Computed values

Crystal, Symmetry, Method, Remark, Result, experiment
Ga2GeN2SiSr4, "Pm, no. 6", DFT (PBEsol), -, Voigt–Reuss–Hill shear modulus 34.53 GPa; VRH-averaged elastic modulus E 85.27 GPa; frequency of the highest optical mode at Γ in the computed cell 618.8 cm-1; mixing energy relative to Sr2GaGeN and Sr2GaSiN in the P21/m structure 0.171 meV per atom; VRH Poisson's ratio 0.234; polycrystalline longitudinal sound velocity 4.685 km/s, -
AgK2Li3O8V2, "P-4, no. 81", MACE-MPA-0+D3(BJ) (machine-learned potential), -, Voigt–Reuss–Hill shear modulus 26.27 GPa; VRH-averaged elastic modulus E 68.40 GPa; frequency of the highest optical mode at Γ in the computed cell 842.2 cm-1; mixing energy relative to KAg2VO4 and KLi2VO4 in the I-42m structure 0.048 meV per atom; VRH Poisson's ratio 0.302; polycrystalline longitudinal sound velocity 5.198 km/s, -
CdMg2S2Se, "Cmc21, no. 36", MACE-MPA-0+D3(BJ) (machine-learned potential), -, Voigt–Reuss–Hill shear modulus 15.12 GPa; VRH-averaged elastic modulus E 41.42 GPa; VRH Poisson's ratio 0.369; polycrystalline longitudinal sound velocity 4.612 km/s; shear sound speed (polycrystalline) 2.099 km/s; Debye temperature from elastic wave velocities 242.5 K, -
CoRh2Ru, "P4/mmm, no. 123", MACE-MPA-0 (machine-learned potential), -, Voigt–Reuss–Hill shear modulus 146.8 GPa; VRH-averaged elastic modulus E 373.9 GPa; C11 505.4 GPa; C12 115.8 GPa; C13 208.4 GPa; C33 402.7 GPa, -
ClIZr, "Cm, no. 8", r²SCAN+D3(BJ), -, Voigt–Reuss–Hill shear modulus 14.65 GPa; VRH-averaged elastic modulus E 36.66 GPa; VRH Poisson's ratio 0.251, -
Cd4Nb5Ta, "Cmmm, no. 65", PET-MAD-S 1.6 (machine-learned potential), -, Voigt–Reuss–Hill shear modulus 41.55 GPa; VRH-averaged elastic modulus E 110.1 GPa; frequency of the highest optical mode at Γ in the computed cell 214.5 cm-1; mixing energy relative to Ta3Cd2 and Nb3Cd2 in the I4/mmm structure -1.274 meV per atom; VRH Poisson's ratio 0.325; polycrystalline longitudinal sound velocity 4.122 km/s, -
AlCd2In3O8, "R-3m, no. 166", DFT (r2SCAN), -, Voigt–Reuss–Hill shear modulus 54.24 GPa; VRH-averaged elastic modulus E 145.6 GPa; mixing energy relative to CdIn2O4 and CdAl2O4 in the Fd-3m structure 29.54 meV per atom; VRH Poisson's ratio 0.342; polycrystalline longitudinal sound velocity 5.843 km/s; shear sound speed (polycrystalline) 2.864 km/s, -
Al2Co3Cu8Pt, "Pm, no. 6", MACE-MPA-0 (machine-learned potential), -, Voigt–Reuss–Hill shear modulus 57.56 GPa; VRH-averaged elastic modulus E 152.0 GPa; frequency of the highest optical mode at Γ in the computed cell 422.3 cm-1; mixing energy relative to Pt2Cu4Al and Co2Cu4Al in the R3m structure 6.473 meV per atom; VRH Poisson's ratio 0.321; polycrystalline longitudinal sound velocity 4.958 km/s, -
Co2Ni3RuTa2, "Amm2, no. 38", SevenNet-l3i5 (machine-learned potential), -, Voigt–Reuss–Hill shear modulus 63.10 GPa; VRH-averaged elastic modulus E 173.1 GPa; frequency of the highest optical mode at Γ in the computed cell 261.6 cm-1; mixing energy relative to Ta2RuCo5 and Ta2RuNi5 in the Cmmm structure 7.318 meV per atom; VRH Poisson's ratio 0.372; polycrystalline longitudinal sound velocity 5.018 km/s, -
MgPb7S7Se, "Cm, no. 8", PET-OMAD-S (machine-learned potential), -, Voigt–Reuss–Hill shear modulus 25.28 GPa; VRH-averaged elastic modulus E 65.13 GPa; frequency of the highest optical mode at Γ in the computed cell 244.9 cm-1; mixing energy relative to MgPb7Se8 and MgPb7S8 in the C2/m structure 3.090 meV per atom; VRH Poisson's ratio 0.288; polycrystalline longitudinal sound velocity 3.398 km/s, -
In5LaRh6, "Cmmm, no. 65", MACE-MPA-0 (machine-learned potential), -, Voigt–Reuss–Hill shear modulus 34.48 GPa; VRH-averaged elastic modulus E 94.84 GPa; VRH Poisson's ratio 0.376; polycrystalline longitudinal sound velocity 4.103 km/s; shear sound speed (polycrystalline) 1.832 km/s; Debye temperature from elastic wave velocities 235.1 K, -
CuFe2HfZr, "Cc, no. 9", PET-OMat-S (machine-learned potential), -, Voigt–Reuss–Hill shear modulus 42.99 GPa; VRH-averaged elastic modulus E 117.2 GPa; frequency of the highest optical mode at Γ in the computed cell 274.5 cm-1; mixing energy relative to Zr2Fe2Cu and Hf2Fe2Cu in the C2/c structure 1.637 meV per atom; VRH Poisson's ratio 0.363; polycrystalline longitudinal sound velocity 4.575 km/s, -
As2In3P, "Cmc21, no. 36", GFN1-xTB (tight binding), -, Voigt–Reuss–Hill shear modulus 17.24 GPa; VRH-averaged elastic modulus E 47.04 GPa; frequency of the highest optical mode at Γ in the computed cell 334.9 cm-1; mixing energy relative to InP and InAs in the P63mc structure -22.47 meV per atom; VRH Poisson's ratio 0.364; calculated Vickers hardness (empirical relation) 2.603 GPa, -
PdAuNiSn2, P3m1, PET-OMat-S (machine-learned potential), -, Voigt–Reuss–Hill shear modulus 16.54 GPa; VRH-averaged elastic modulus E 47.07 GPa; C11 123.3 GPa; C12 96.93 GPa; C13 77.17 GPa; C33 166.1 GPa, -
AgPdSr2, "P21/m, no. 11", PET-OMat-S (machine-learned potential), -, Voigt–Reuss–Hill shear modulus 16.11 GPa; VRH-averaged elastic modulus E 41.46 GPa; VRH Poisson's ratio 0.287; polycrystalline longitudinal sound velocity 3.153 km/s; shear sound speed (polycrystalline) 1.724 km/s; Debye temperature from elastic wave velocities 184.6 K, -
Ge3Mn12Si, "Pm-3m, no. 221", MACE-MPA-0 (machine-learned potential), -, Voigt–Reuss–Hill shear modulus 66.00 GPa; VRH-averaged elastic modulus E 169.4 GPa; frequency of the highest optical mode at Γ in the computed cell 332.4 cm-1; mixing energy relative to Mn3Ge and Mn3Si in the Fm-3m structure 3.795 meV per atom; VRH Poisson's ratio 0.284; polycrystalline longitudinal sound velocity 5.221 km/s, -
Y3AuZn2, P-3m1, PET-OMat-S (machine-learned potential), -, Voigt–Reuss–Hill shear modulus 31.63 GPa; VRH-averaged elastic modulus E 81.88 GPa; C11 113.0 GPa; C12 46.48 GPa; C13 40.69 GPa; C33 115.1 GPa, -
CaCu3O12Si4, "Im-3, no. 204", DFT (PBEsol), -, Voigt–Reuss–Hill shear modulus 173.0 GPa; VRH-averaged elastic modulus E 425.6 GPa; C11 479.8 GPa; C12 154.1 GPa; C44 180.2 GPa; frequency of the highest optical mode at Γ in the computed cell 762.1 cm-1, -
rock-salt strontium sulfide, "Fm-3m, no. 225", rev-vdW-DF2, -, Voigt–Reuss–Hill shear modulus 35.25 GPa; VRH-averaged elastic modulus E 86.14 GPa; C11 120.5 GPa; C12 17.15 GPa; C44 27.16 GPa; VRH Poisson's ratio 0.222, -
Ba2O8Zr3, "C2/m, no. 12", MACE-MPA-0 (machine-learned potential), -, Voigt–Reuss–Hill shear modulus 35.79 GPa; VRH-averaged elastic modulus E 95.43 GPa; frequency of the highest optical mode at Γ in the computed cell 602.3 cm-1; VRH Poisson's ratio 0.333; polycrystalline longitudinal sound velocity 5.344 km/s; shear sound speed (polycrystalline) 2.672 km/s, -
InNaNbRh, "F-43m, no. 216", DFT (r2SCAN), -, Voigt–Reuss–Hill shear modulus 54.43 GPa; VRH-averaged elastic modulus E 143.4 GPa; C11 182.9 GPa; C12 104.9 GPa; C44 68.05 GPa; VRH Poisson's ratio 0.317, -
BaCa2P2, "P-3m1, no. 164", DFT (r2SCAN), -, Voigt–Reuss–Hill shear modulus 24.46 GPa; VRH-averaged elastic modulus E 61.53 GPa; C11 75.25 GPa; C12 33.16 GPa; C13 27.55 GPa; C33 58.49 GPa, -
Mn2SnF6, P-31m, PET-OMat-S (machine-learned potential), -, Voigt–Reuss–Hill shear modulus 21.32 GPa; VRH-averaged elastic modulus E 57.25 GPa; C11 98.38 GPa; C12 55.41 GPa; C13 49.81 GPa; C33 61.52 GPa, -
Mg3TiNi4, P4/mmm, PET-OMat-S (machine-learned potential), -, Voigt–Reuss–Hill shear modulus 40.87 GPa; VRH-averaged elastic modulus E 107.5 GPa; C11 130.7 GPa; C12 80.88 GPa; C13 84.67 GPa; C33 113.2 GPa, -
Mg2CdZnSe4, Cm, MACE-MPA-0 (machine-learned potential), -, Voigt–Reuss–Hill shear modulus 17.44 GPa; VRH-averaged elastic modulus E 46.43 GPa; VRH Poisson's ratio 0.331; polycrystalline longitudinal sound velocity 4.071 km/s; shear sound speed (polycrystalline) 2.047 km/s; Debye temperature from elastic wave velocities 227.7 K, -
gupeiite (triiron silicide), -, DFT (r2SCAN), doubtful, Voigt–Reuss–Hill shear modulus 53.38 GPa; VRH-averaged elastic modulus E 145.7 GPa; C11 318.1 GPa; C12 50.62 GPa; C13 173.6 GPa; C33 191.2 GPa, "shear modulus = 88 GPa (experimental value quoted from Rausch and Kayser), Young's modulus = 203.07 GPa, C11 = 232 GPa (single crystal, 293 K, ultrasonic), C12 = 156 GPa (single crystal, 293 K, ultrasonic)"
SrCa8Pd6, R-3, PET-OMat-S (machine-learned potential), -, Voigt–Reuss–Hill shear modulus 15.22 GPa; VRH-averaged elastic modulus E 40.34 GPa; C11 55.80 GPa; C12 28.78 GPa; C13 29.47 GPa; C33 58.51 GPa, -
AlPd8, "I4/mmm, no. 139", MEAM (force field), -, Voigt–Reuss–Hill shear modulus 45.57 GPa; VRH-averaged elastic modulus E 126.7 GPa; C11 277.0 GPa; C12 123.9 GPa; C13 172.9 GPa; C33 228.9 GPa, -
wolframite-type magnesium molybdate, -, DFT (PBEsol), -, Voigt–Reuss–Hill shear modulus 42.79 GPa; VRH-averaged elastic modulus E 116.5 GPa; VRH Poisson's ratio 0.361, -
GaIn3N4, "I-42m, no. 121", DFT (PBEsol), -, Voigt–Reuss–Hill shear modulus 62.54 GPa; VRH-averaged elastic modulus E 164.2 GPa; C11 193.1 GPa; C12 122.8 GPa; C13 123.3 GPa; C33 190.2 GPa, -
Gd3Pd3Cd2Sn, Amm2, PET-OMat-S (machine-learned potential), -, Voigt–Reuss–Hill shear modulus 24.59 GPa; VRH-averaged elastic modulus E 66.69 GPa; frequency of the highest optical mode at Γ in the computed cell 157.9 cm-1; mixing energy relative to GdPdSn and GdPdCd in the P-62m structure 4.249 meV per atom; VRH Poisson's ratio 0.356; polycrystalline longitudinal sound velocity 3.450 km/s, -
Hf2O8SnZr, "P-42m, no. 111", DFT (r2SCAN), -, Voigt–Reuss–Hill shear modulus 47.40 GPa; VRH-averaged elastic modulus E 133.1 GPa; mixing energy relative to Zr3SnO8 and Hf3SnO8 in the P-43m structure 0.463 meV per atom; VRH Poisson's ratio 0.404; polycrystalline longitudinal sound velocity 5.823 km/s; shear sound speed (polycrystalline) 2.334 km/s, -